Simulation summary

When trigonal Zn16GaZr18N36 (zinc gallium zirconium nitride) (P3m1, No. 156) is calculated with r²SCAN, the volume per atom is 12.4 Å^3/atom. We ran r²SCAN on Bi2O3 (P-421c) and found that its volume per atom is 17.4 Å^3/atom. Measurements on Bi2O3 (P-421c) find a volume of 16.88 Å³/atom (diffraction). We ran r²SCAN on monoclinic HoWO4Cl (C2/m, No. 12) and found that its volume per atom is 17.1 Å^3/atom. We ran GGA-PBEsol on Ba2Sc4Os2SnGe (P4/nmm) and found that its volume per atom is 24.4 Å^3/atom. We ran r²SCAN on trigonal CsTi6W6N15 (cesium titanium tungsten nitride) (P-31m, No. 162) and found that its volume per atom is 12.3 Å^3/atom. When orthorhombic SrRhGe3 (strontium rhodium germanide) (Cmmm, No. 65) is calculated with r²SCAN, the volume per atom is 21.2 Å^3/atom. When rhombohedral CsRb3MgF6 (cesium rubidium magnesium fluoride) (R-3c, No. 167) is calculated with r²SCAN, the volume per atom is 19.8 Å^3/atom. We ran r²SCAN on hexagonal intermetallic Zr2Ga (P6_3/mmc, No. 194) and found that its volume per atom is 20.0 Å^3/atom. In experiments on Zr2Ga (I4/mcm), the volume is 20.39 Å³/atom (diffraction). When trigonal Sc3Hf3Hg2PbB8N (P3m1, No. 156) is calculated with r²SCAN, the volume per atom is 13.1 Å^3/atom. When rhombohedral CsY3S4 (cesium yttrium sulfide) (R-3m, No. 166) is calculated with r²SCAN+rVV10, the volume per atom is 24.5 Å^3/atom. When rhombohedral sodium indate (R-3m, No. 166) is calculated with r²SCAN+rVV10, the volume per atom is 12.2 Å^3/atom. We ran r²SCAN+rVV10 on tetragonal KLiSbH (P4/nmm, No. 129) and found that its volume per atom is 24.4 Å^3/atom. We ran r²SCAN on monoclinic CsTlGa2S4 (cesium thallium gallium sulfide) (C2/c, No. 15) and found that its volume per atom is 27.7 Å^3/atom. We ran r²SCAN on orthorhombic Ti3O (titanium oxide) (Cmmm, No. 65) and found that its volume per atom is 13.3 Å^3/atom. Experiment gives Ti3O (P-31c) a volume of 13.72 Å³/atom (diffraction). When trigonal ZnSbSe2S (P-3m1, No. 164) is calculated with r²SCAN+rVV10, the volume per atom is 24.4 Å^3/atom. When Ruddlesden-Popper Ba2SnO4 (I4/mmm) is calculated with r²SCAN+rVV10, the volume per atom is 16.2 Å^3/atom. Measurements on it find a volume of 16.17 Å³/atom (diffraction). When Sr2MnGe3(PO4)6 (P1) is calculated with r²SCANh, the volume per atom is 12.0 Å^3/atom. When tetragonal bismuth(III) phosphate (I4_1/amd, No. 141) is calculated with r²SCAN, the volume per atom is 13.1 Å^3/atom. When BiPO4 (P21/m) is measured, the volume is 13.44 Å³/atom (diffraction). We ran r²SCAN on tetragonal CuNiTe (copper nickel telluride) (P4/nmm, No. 129) and found that its volume per atom is 15.9 Å^3/atom. We ran r²SCAN+rVV10 on trigonal Zn26SnTe27 (zinc tin telluride) (P3m1, No. 156) and found that its volume per atom is 28.5 Å^3/atom. When tetragonal La3Sb2Se3 (P4/nmm, No. 129) (nonmagnetic calculation) is calculated with r²SCAN, the volume per atom is 28.7 Å^3/atom. When rhombohedral TlIn15Sn16O56 (thallium indium tin oxide) (R-3m, No. 166) is calculated with r²SCAN, the volume per atom is 12.2 Å^3/atom. We ran r²SCAN+rVV10 on tetragonal SrLaBiTe (strontium lanthanum bismuth telluride) (P4/mmm, No. 123) and found that its volume per atom is 36.6 Å^3/atom. We ran r²SCAN on SnHPO3 (P-3) and found that its volume per atom is 17.9 Å^3/atom. Measurements on SnHPO3 (Cc) find a volume of 14.62 Å³/atom (295 K, diffraction).